kesterite MgCu2SnSe4 | SevenNet-0 (machine-learned potential) (remark: without LO-TO splitting) | highest phonon wavenumber at q = 0 (without LO–TO splitting) 256 cm-1
potassium azide (KN3) (R-3m) | PET-OMat-S+D3(BJ) (machine-learned potential) (remark: without LO-TO splitting) | highest phonon wavenumber at q = 0 (without LO–TO splitting) 2179 cm-1 [experiment: KN3 (I4/mcm): highest zone-centre phonon 2002 cm⁻¹ (infrared)]
MoSi2-type Au2Al, +1% isotropic strain within the (001) plane | MACE-MPA-0 (machine-learned potential) (remark: without LO-TO splitting) | highest phonon wavenumber at q = 0 (without LO–TO splitting) 173 cm-1
L12 Pt3Al, +1.6% isotropic strain within the (110) plane | PBEsol (remark: without LO-TO splitting) | highest phonon wavenumber at q = 0 (without LO–TO splitting) 219 cm-1
SrRhGa (P4/nmm), -1.5% biaxial strain in the (001) plane | HSE06 (remark: without LO-TO splitting) | highest phonon wavenumber at q = 0 (without LO–TO splitting) 243 cm-1
TlFeB2O6 (R-3), in the unit cell of InFeB2O6 | PET-OMat-S (machine-learned potential) (remark: without LO-TO splitting) | highest phonon wavenumber at q = 0 (without LO–TO splitting) 1221 cm-1
AgInSn (Ima2) | PET-OMAD-S (machine-learned potential) (remark: without LO-TO splitting) | highest phonon wavenumber at q = 0 (without LO–TO splitting) 172 cm-1
BeO (Pm-3n) | PET-OMat-S (machine-learned potential) (remark: without LO-TO splitting) | highest phonon wavenumber at q = 0 (without LO–TO splitting) 1002 cm-1 [experiment: BeO (bromellite, P63mc): highest zone-centre phonon 1097 cm⁻¹ (Raman)]
cobalt monosilicide (CoSi) (Immm) | PBEsol (remark: without LO-TO splitting) | highest phonon wavenumber at q = 0 (without LO–TO splitting) 521 cm-1 [experiment: CoSi (B20 cubic, P213): highest zone-centre phonon 423.4 cm⁻¹ (single crystal, 40 K, inelastic neutron scattering)]
Nb2TiAlC2 (P63mc) | PBEsol (remark: without LO-TO splitting) | highest phonon wavenumber at q = 0 (without LO–TO splitting) 656 cm-1
La2ZrScGe2 (Immm) | r2SCAN (remark: without LO-TO splitting) | highest phonon wavenumber at q = 0 (without LO–TO splitting) 234 cm-1
MgCuAl (Imma), pressurized to 5 GPa | PBEsol (remark: without LO-TO splitting) | highest phonon wavenumber at q = 0 (without LO–TO splitting) 475 cm-1
V4Co4SiGe3 (P-43m), pressurized to 4 GPa | SevenNet-0 (machine-learned potential) (remark: without LO-TO splitting) | highest phonon wavenumber at q = 0 (without LO–TO splitting) 320 cm-1
ZrAg2In (P2/m) | PBEsol (remark: without LO-TO splitting) | highest phonon wavenumber at q = 0 (without LO–TO splitting) 182 cm-1
TiTaSb (I4/mmm), +1.8% shear strain between [001] and [110] | SevenNet-0 (machine-learned potential) (remark: without LO-TO splitting) | highest phonon wavenumber at q = 0 (without LO–TO splitting) 191 cm-1
BaSnBiTaO6 (Cm) | HSE06 (remark: without LO-TO splitting) | highest phonon wavenumber at q = 0 (without LO–TO splitting) 794 cm-1